DFT (r2SCAN) gives Cs3LiBS4 (space group P-1) a volume of 32 Å³ per atom. DFT (PBE) gives hexagonal Ni6Ga2Si (space group P-62m) a bulk modulus of 173 GPa. r2SCAN+rVV10 predicts that CsAsTeO6 (space group P312) has a density of 4.84 g/cm³, an energy above competing phases of -34 meV/atom and a cohesive energy of 4.06 eV/atom. hybrid DFT (HSE06) gives monoclinic SrAlSiN3 (space group P2_1) a calculated band gap of 4.6 eV. DFT (r2SCAN) predicts that tetragonal Ta3W4Mo2As (space group P4/nmm) has a volume of 16 Å³ per atom. DFT (r2SCAN) gives tetragonal BaFeCoGe2 (space group P4/nmm) a formation energy of -0.3 eV per atom. DFT (PBE) gives tetragonal La2TmMg (space group P4/mmm) a density of 6.02 g/cm³ and a states at Fermi level of 1.29 per eV per atom. DFT (r2SCAN) gives hexagonal Ti3Pd3GeP2 (space group P-62m) a density of 7.48 g/cm³, a cohesive energy of 5.00 eV/atom and a states at Fermi level of 0.65 per eV per atom. In the lab, LiYF4 (I41/a) shows a volume of 11.93 Å³/atom (diffraction). DFT (r2SCAN) gives tetragonal LiYF4 (space group I4_1/a) a volume of 12 Å³ per atom. r2SCAN+rVV10 predicts that rhombohedral TlBiTe2 (space group R-3m) has a formation energy of -0.3 eV per atom. DFT (r2SCAN) gives cubic Ca2PtTl (space group Fm-3m) a net magnetic moment of 0.0 μB per atom. DFT (PBE) gives Na3TaSe4 (space group I-43m) a calculated band gap of 1.6 eV.